First-principles data

Pt₂S₁₀Sn₃ [C2/m, no. 12]
functional: r2SCAN+rVV10
direction-averaged hole mass mh (harmonic mean): 1.449 m₀

NiCl2 [P63mc]
functional: MS2
direction-averaged hole mass mh (harmonic mean): 1.184 m₀
maximum atom-resolved spin moment: 1.596 μB
experimental value: NiCl2 (R-3m): ordered moment = 2.11 μB (for Ni)

Al₃AsBP₃ [Pmm2, no. 25]
functional: r2SCAN
direction-averaged hole mass mh (harmonic mean): 0.437 m₀

SrGeF [R-3m]
functional: PBEsol
direction-averaged hole mass mh (harmonic mean): 0.969 m₀
polycrystalline shear modulus in the Voigt-Reuss-Hill approximation: 36.25 GPa
VRH Young's modulus: 90.41 GPa
elastic constant C11: 112.4 GPa
elastic constant C12: 41.43 GPa